{"formula": "orthorhombic CaGaB3O7", "sg": "Cmme", "xc": "r²SCAN", "highest lattice vibrational frequency [cm⁻¹]": 1370, "highest zone-centre LO frequency [cm⁻¹]": 1369, "mean phonon frequency [cm⁻¹]": 579, "Debye temperature from the first moment of the phonon density of states [K]": 1110, "largest phonon band gap [cm⁻¹]": 0, "E_ZPE [meV per atom]": 107.6}
{"formula": "MgAs4", "sg": "P41212", "xc": "r²SCAN", "mean atomic volume [Å³ per atom]": 23.5, "experimental value": "volume 22.91 Å³/atom (diffraction)"}
{"formula": "monoclinic Na2UO2Se2", "sg": "C2/m", "xc": "r²SCAN", "average on-site harmonic force constant for sodium [N/m]": 24, "average on-site harmonic force constant for uranium [N/m]": 575, "average on-site harmonic force constant for oxygen [N/m]": 204, "average on-site harmonic force constant for selenium [N/m]": 83}
{"formula": "orthorhombic BaMnSn2Se4", "sg": "Cmcm", "xc": "r²SCAN+rVV10", "remark": "has imaginary modes", "most negative vibrational frequency of the lattice [cm⁻¹]": -33, "highest lattice vibrational frequency [cm⁻¹]": 242, "highest zone-centre LO frequency [cm⁻¹]": 242}
{"formula": "monoclinic PdSiSeS2", "sg": "C2/m", "xc": "r²SCAN+rVV10", "highest lattice vibrational frequency [cm⁻¹]": 571, "highest zone-centre LO frequency [cm⁻¹]": 571, "mean phonon frequency [cm⁻¹]": 247, "Debye temperature from the first moment of the phonon density of states [K]": 474, "largest phonon band gap [cm⁻¹]": 89, "E_ZPE [meV per atom]": 46.0}
{"formula": "rhombohedral NiCo3O8", "sg": "R-3m", "case": "at 600 K", "xc": "r²SCAN+U+rVV10", "lattice contribution to the thermal conductivity along a within one grain of size 100 nm [W/(m K)]": 53, "grain-interior phonon thermal conductivity parallel to b at 100 nm grain size [W/(m K)]": 53, "lattice thermal conductivity along the c axis within a single 100 nm grain [W/(m K)]": 1.8}
{"formula": "rock-salt LuN", "case": "at 300 K", "xc": "r²SCAN", "κL [W/(m K)]": 32, "κ_lat without phonon-isotope scattering [W/(m K)]": 32, "lattice thermal conductivity of a polycrystal with 100 nm grains [W/(m K)]": 20, "thermal diffusivity α (lattice only) [mm²/s]": 13, "volumetric specific heat at constant volume [MJ/(m³ K)]": 2.57, "mode-heat-capacity-weighted average anharmonic linewidth as a percentage of frequency": 1.3}
{"formula": "BaHfGeO5", "sg": "C2/c", "xc": "r²SCAN", "remark": "without LO-TO splitting", "highest-frequency Γ mode without LO–TO splitting [cm⁻¹]": 858}
{"formula": "triclinic Ti4GeSi7", "sg": "P-1", "xc": "r²SCAN", "average on-site harmonic force constant for titanium [N/m]": 212, "average on-site harmonic force constant for germanium [N/m]": 180, "average on-site harmonic force constant for silicon [N/m]": 160}
{"formula": "WTeSe", "sg": "C2/m", "xc": "r²SCAN+rVV10", "phonon free energy at 50 K [meV per atom]": 29, "phonon free energy at 100 K [meV per atom]": 24, "phonon free energy at 200 K [meV per atom]": 4, "phonon free energy at 298 K [meV per atom]": -27, "phonon free energy at 600 K [meV per atom]": -167, "phonon free energy at 1000 K [meV per atom]": -411}
{"formula": "monoclinic CaYCuTe3", "sg": "P21/m", "xc": "r²SCAN + SOC", "remark": "The undoped crystal's own electrons and holes change the coefficient by 10 μV/K or more up to 10¹⁸ per cm³ at 600 K and up to 10¹⁹ at 900 K, and the second set's often at heavier doping and lower temperature too. Those values, of which some even have their sign reversed, hang on the gap, and on giving electrons and holes the same relaxation time. r2SCAN usually makes a gap too narrow. HSE06 gives these bands a gap of 0.91 eV", "number density of carriers of each sign without doping at 300 K [cm^-3]": 9.2e+14, "number density of carriers of each sign without doping at 600 K [cm^-3]": 4e+17, "number density of carriers of each sign without doping at 900 K [cm^-3]": 3.9e+18}
{"formula": "trigonal Ag2FeGaO4", "sg": "P-3m1", "case": "at 300 K", "xc": "r²SCAN+U", "lattice contribution to the thermal conductivity along a within one grain of size 100 nm [W/(m K)]": 13, "grain-interior phonon thermal conductivity parallel to b at 100 nm grain size [W/(m K)]": 13, "lattice thermal conductivity along the c axis within a single 100 nm grain [W/(m K)]": 14}
{"formula": "Mn2CrV3(PO4)6", "sg": "P1", "xc": "r²SCAN+U", "phonon free energy at 50 K [meV per atom]": 91, "phonon free energy at 100 K [meV per atom]": 90, "phonon free energy at 200 K [meV per atom]": 83, "phonon free energy at 298 K [meV per atom]": 69, "phonon free energy at 600 K [meV per atom]": -2, "phonon free energy at 1000 K [meV per atom]": -149}
{"formula": "monoclinic In2Se2S", "sg": "C2/m", "xc": "r²SCAN + SOC", "intrinsic electrical conductivity in the most conductive direction divided by the relaxation time at 900 K [×10¹⁸ per Ω m s]": 0.00072, "intrinsic conductivity per relaxation time σ/τ at 900 K along the second most conductive axis [×10¹⁸ per Ω m s]": 0.00049, "σ/τ (no doping, third principal direction, T = 900 K) [×10¹⁸ per Ω m s]": 0.00037}
{"formula": "Cu7Si", "sg": "Fm-3m", "xc": "r²SCAN", "energy below which phonons contribute half of the electrical resistivity at 77 K [meV]": 17}
{"formula": "tetragonal AgCuIn2S4", "sg": "I-4", "case": "free holes", "xc": "r²SCAN + SOC", "remark": "The undoped crystal's own electrons and holes change the coefficient by 10 μV/K or more up to 10¹⁹ per cm³ at 600 K and up to 10¹⁹ at 900 K, and the second set's often at heavier doping and lower temperature too. Those values, of which some even have their sign reversed, hang on the gap, and on giving electrons and holes the same relaxation time. r2SCAN usually makes a gap too narrow. HSE06 gives these bands a gap of 1.26 eV", "Seebeck coefficient at 600 K and a carrier concentration of 1e+18 cm⁻³ [μV K⁻¹]": 102, "Seebeck coefficient at 600 K and a carrier concentration of 1e+19 cm⁻³ [μV K⁻¹]": 491, "Seebeck coefficient at 600 K and a carrier concentration of 1e+20 cm⁻³ [μV K⁻¹]": 314, "Seebeck coefficient at 600 K and a carrier concentration of 1e+21 cm⁻³ [μV K⁻¹]": 146}
{"formula": "tetragonal BaPb2BrF5", "sg": "P4/nmm", "xc": "r²SCAN", "pressure derivative of the highest mode frequency [cm-1/GPa]": 6.9, "Grueneisen coefficient of the highest-lying vibrational mode": 0.75, "minimum mode Grüneisen parameter for frequencies at or above 50 cm-1": 0.18, "B0 [GPa]": 41}
{"formula": "rhombohedral BiAlF6", "sg": "R-3", "case": "conduction-band electrons", "xc": "r²SCAN + SOC", "remark": "The electrons are so heavy that they may hop rather than move in bands, which the calculation assumes", "Seebeck coefficient at 600 K and a carrier concentration of 1e+18 cm⁻³ [μV K⁻¹]": -821, "Seebeck coefficient at 600 K and a carrier concentration of 1e+19 cm⁻³ [μV K⁻¹]": -623, "Seebeck coefficient at 600 K and a carrier concentration of 1e+20 cm⁻³ [μV K⁻¹]": -424, "Seebeck coefficient at 600 K and a carrier concentration of 1e+21 cm⁻³ [μV K⁻¹]": -223}
{"formula": "CdP2", "sg": "Pna21", "xc": "r²SCAN", "slope of the CB edge energy vs. temperature at T = 300 K in a fixed cell [meV/K]": -0.25, "zero-point renormalization of the conduction band minimum at fixed lattice parameters [meV]": -45, "conduction band edge shift at 300 K (fixed lattice) [meV]": -98}
{"formula": "trigonal PdZrF6", "sg": "P-31c", "xc": "r²SCAN", "rms displacement of Pd along c at 298 K [Å]": 0.093, "root mean square atomic displacement (Pd, ⊥ c, 298 K) [Å]": 0.101, "rms displacement of Zr along c at 298 K [Å]": 0.088, "root mean square atomic displacement (Zr, ⊥ c, 298 K) [Å]": 0.098, "rms displacement of F along c at 298 K [Å]": 0.139, "root mean square atomic displacement (F, ⊥ c, 298 K) [Å]": 0.133}
{"formula": "cubic Ca3Y2Si3O12", "sg": "Ia-3d", "case": "at 300 K", "xc": "r²SCAN", "Λ_median of heat-carrying phonons [nm]": 14, "median velocity of the phonons responsible for heat conduction [km s⁻¹]": 3.4, "median τph (heat carriers) [ps]": 4.2}
{"formula": "rhombohedral Cd5Te4S", "sg": "R3m", "xc": "r²SCAN", "remark": "signs depend on the cell's orientation", "second-order nonlinear coefficient d33 [pm/V]": -84.9, "second-order nonlinear coefficient d22 [pm/V]": 38.5, "second-order nonlinear coefficient d31 [pm/V]": 13.4}
{"formula": "orthorhombic GeTe", "sg": "Pnma", "case": "at 300 K", "xc": "r²SCAN+rVV10", "phonon frequency at which cumulative κ_lat reaches 50% of the total [cm⁻¹]": 42, "phonon frequency at which cumulative κ_lat reaches 90% of the total [cm⁻¹]": 79}
{"formula": "Pd3Si", "sg": "Pnma", "case": "at 300 K", "xc": "r²SCAN", "Λ_median of heat-carrying phonons [nm]": 11, "median velocity of the phonons responsible for heat conduction [km s⁻¹]": 2.0, "median τph (heat carriers) [ps]": 5.2}